Within DFT (PBEsol), MgAl2O4 spinel (Fd-3m) (remark: without LO-TO splitting) is found to have a highest phonon wavenumber at q = 0 (without LO–TO splitting) of 746 1/cm. Measurements on it find a highest zone-centre phonon of 768 cm⁻¹ (cubic spinel, single crystal, confocal Raman).
Within DFT (PBEsol), A15 CoV3 (remark: without LO-TO splitting) is found to have a highest phonon wavenumber at q = 0 (without LO–TO splitting) of 381 1/cm.
Within LAK, B2AsSb (No. 115) (+2.4% biaxial strain parallel to (001)) (remark: without LO-TO splitting) is found to have a highest phonon wavenumber at q = 0 (without LO–TO splitting) of 650 1/cm.
Within DFT (PBEsol), hcp Mg (P63/mmc) (remark: without LO-TO splitting) is found to have a highest phonon wavenumber at q = 0 (without LO–TO splitting) of 254 1/cm. Experiment gives it a highest zone-centre phonon of 7.23 THz, or 241 cm⁻¹ (hcp, 290 K, Γ3+ mode, from force-constant fit to measured phonon data).
Within DFT (PBEsol), GaYN2 (No. 156) (remark: without LO-TO splitting) is found to have a highest phonon wavenumber at q = 0 (without LO–TO splitting) of 630 1/cm.
rock-salt CsBr (Fm-3m) was studied in DFT (PBE) (remark: without LO-TO splitting), where its highest phonon wavenumber at q = 0 (without LO–TO splitting) equals 64 1/cm. In the lab, CsBr (Pm-3m) shows a highest zone-centre phonon of 76.39 cm⁻¹ (measured phonon dispersion).
Within DFT (PBEsol), Pb2NH (No. 166) (remark: without LO-TO splitting) is found to have a highest phonon wavenumber at q = 0 (without LO–TO splitting) of 424 1/cm.
Within DFT (PBEsol), zircon-type VLuO4 (remark: without LO-TO splitting) is found to have a highest phonon wavenumber at q = 0 (without LO–TO splitting) of 906 1/cm. Experiment gives it a highest zone-centre phonon of 901 cm⁻¹ (Raman).
Within DFT (PBEsol), delafossite InAgO2 (+2.4% biaxial strain parallel to (0001)) (remark: without LO-TO splitting) is found to have a highest phonon wavenumber at q = 0 (without LO–TO splitting) of 590 1/cm. In experiments on unstrained InAgO2 (3-layer polytype, R-3m), the highest zone-centre phonon is 614 cm⁻¹ (powder, Raman).
Within vdW-DF-C09, Al2CuAg (No. 187) (remark: without LO-TO splitting) is found to have a highest phonon wavenumber at q = 0 (without LO–TO splitting) of 297 1/cm.
B2 WMo (Pm-3m) was studied in MACE-MPA-0 (machine-learned potential) (remark: without LO-TO splitting), where its highest phonon wavenumber at q = 0 (without LO–TO splitting) equals 192 1/cm.
δ′-NbN (No. 194) (+2% biaxial strain parallel to (0001)) was studied in SevenNet-0 (machine-learned potential) (remark: without LO-TO splitting), where its highest phonon wavenumber at q = 0 (without LO–TO splitting) equals 450 1/cm.